Computed values

formula, symmetry, system, experiment, theory, remark, result
Ge3Te4, R-3m, temperature: 300, -, "Boltzmann equation in PET-MAD, on a structure that the potential relaxed and DFT didn't", "without scattering by electrons; metallic, and in good metals electrons carry most of the heat; the lattice part leaves out scattering by electrons, so may be too high", "average phonon thermal conductivity at 300 K from Boltzmann transport with an ML potential 2.19 W/mK; lattice thermal conductivity along the most conductive direction at 300 K from the Boltzmann transport equation with a machine-learned potential 3.03 W/mK; phonon thermal conductivity κph in the direction where it is lowest, from the Boltzmann equation with an ML potential at 300 K 0.50 W/mK; max-to-min anisotropy ratio of the phonon thermal conductivity at 300 K from BTE calculations with a machine-learned force field 6.12; κL,avg (300 K, isotopically pure, BTE, MLIP) 2.22 W/mK; lattice contribution to the a-axis thermal conductivity at 300 K (MLFF + BTE) 3.03 W/mK"
(1 1 0) tetragonal Ge1 Zr2 surface, I4/mcm, -, -, DFT-PBEsol, -, surface energy per unit area 2.3 J/m^2
spinel cadmium ferrite, Fd-3m, -, -, r²SCAN+U, -, r2SCAN+U BTE phonon MFP at 50% thermal conductivity accumulation at 300 K 78.3 nm; r2SCAN+U BTE 4ph share of heat-carrying phonon scattering at T = 300 K 5.6 %
Co3Ni13, Amm2, -, -, r²SCAN+rVV10, -, "maximum local magnetic moment 2.03 μB; magnetization 1.05 T; magnitude of the spin polarization at the Fermi level 79 %; lowest energy among non-FM spin configurations, referenced to FM 60 meV per magnetic atom"
rhombohedral C3 Li2 Nb5, R-3m, -, -, r²SCAN+rVV10, -, E_form -0.3 eV/atom
ilmenite magnesium metastannate, -, -, -, DFT (r2SCAN), -, computed min. direct gap 3.74 eV
cubic Ba1 Co1 Cs1 F6, F-43m, -, -, r²SCAN+U, -, bulk modulus K 42 GPa
rhombohedral Co3 La8, R-3, -, -, "r²SCAN, with independent particles", -, film k at 193 nm 1.81; film RI at 193 nm 0.77
tetragonal O8 Si1 Zr3, I-42m, -, -, DFT (r2SCAN), -, calculated density 5.53 g/cm^3; energy relative to competing phases 47 meV atom⁻¹; cohesive energy 7.24 eV/atom
SrPbTeO6, P312, temperature: 300, -, DFT (r2SCAN), -, κL along c at 300 K (r2SCAN-BTE) 3.46 W/mK
tetragonal O6 Sn2 Ti1, P4_2/mnm, -, -, hybrid DFT (HSE06), -, net magnetic moment μ 0.0 μB per atom
hexagonal C1 Ga2 Mo2, P6_3/mmc, -, -, anisotropic Eliashberg theory in r²SCAN, -, Tc within anisotropic Migdal-Eliashberg theory at the r2SCAN level 0.0 K
orthorhombic Na1 Nb1 Rb2 S4, Fddd, -, -, "r²SCAN+rVV10 with independent particles and HSE06's gap, where absorption reaches 1 per μm", -, photon energy at which the absorption coefficient reaches 1 μm⁻¹ 3.60 eV
hexagonal Co3 O8 Zn2, P6_3mc, -, -, DFT (r2SCAN), the magnetic order is undecided, "maximum local magnetic moment 0.66 μB; magnetization 0.27 T; lowest energy among non-FM spin configurations, referenced to FM 0.0 meV per magnetic atom"
CaAg2Ge2, I4/mmm, -, -, DFT (r2SCAN), -, bulk modulus K 74 GPa
(1 2 1) orthorhombic beryllium ferrite surface, Pnma, -, -, r²SCAN+U, -, surface energy per unit area 1.4 J/m^2
monoclinic ordered SrIn0.5Al1.5, Cm, -, -, DFT (r2SCAN), -, E_form -0.4 eV/atom
orthorhombic Ag2 Ba1 Ge1 S4, I222, ISPIN = 1, Ag2 Ba1 Ge1 S4 (I-42m): volume 23.36 Å³/atom (diffraction), DFT (r2SCAN), -, volume 24 A^3/atom
AgInS2, P-4m2, -, -, "AMSET without the carriers' screening of phonons (r²SCAN's bands fitted to HSE06's, with spin-orbit coupling)", -, "polar optical phonon (POP) fraction of intrinsic electron scattering at 600 K 94 %; best-to-worst-axis S²σ ratio at 600 K from AMSET, at the electron concentration that maximizes the best-axis S²σ 1.1; maximum n-type power factor along the best axis at 600 K (AMSET) 4.6 μW/(cm K²); electrical conductivity σ calculated with AMSET for 10¹⁹ cm⁻³ electron doping at 600 K 139 S/cm; AMSET carrier mobility at an n-type doping level of 10¹⁹ cm⁻³ and T = 600 K 87 cm²/(V s)"
monoclinic Be2 Mg1 Te3, Cc, -, -, hybrid DFT (HSE06), -, computed band gap Eg 2.8 eV
(0 1 0) orthorhombic Mg2 N3 Nb1 surface, Cmc2_1, -, -, DFT (r2SCAN), -, surface energy per unit area 1.7 J/m^2
(0 0 1) tetragonal Hf2 Rh1 Ta2 surface, I4/mmm, -, -, DFT (r2SCAN), -, surface energy per unit area 2.0 J/m^2
tetragonal Rb2 Sn1 Te5, I4/mcm, -, -, r²SCAN+rVV10, -, "lattice thermal conductivity along the most conductive direction at 300 K (BTE, r2SCAN) 0.96 W/mK"
cubic In5 Mg1 O8, F-43m, -, -, "r²SCAN, from the Fermi surface", -, average unscreened plasma frequency 2.89 eV
(10-11) rhombohedral Bi3 O6 Sr1 surface, R-3, -, -, DFT (r2SCAN), -, surface energy per unit area 0.3 J/m^2
monoclinic Li4 Ni3 O16 Sb2 Sn3, Cm, -, -, r²SCAN+U, -, calculated density 5.72 g/cm^3; energy relative to competing phases 31 meV atom⁻¹
hexagonal B2 Ir3 Sr1, P6/mmm, -, -, DFT (r2SCAN), -, net magnetic moment μ 0.0 μB per atom
Cs3Sn2I7, I4/mmm, -, -, PBE0, -, volume 51 A^3/atom
rhombohedral Fe6 In1 N2 Zn1, R-3m, -, -, "Meep, on r²SCAN", -, image contrast of the mask's dense lines 94.0 %; mask ΔBF between two pitches 9.0 nm
WRu3, P63/mmc, -, -, vdW-DF-cx, -, E_form -0.1 eV/atom
hexagonal Co1 Cr1 Ge1, P6_3/mmc, -, -, DFT (r2SCAN), -, "maximum local magnetic moment 2.91 μB; magnetization 0.00 T; magnitude of the spin polarization at the Fermi level 0.00 %; lowest energy among non-FM spin configurations, referenced to FM -146 meV per magnetic atom"
orthorhombic Cu1 S3 Ta1, Pnma, -, -, DFT (r2SCAN), -, net magnetic moment μ 0.0 μB per atom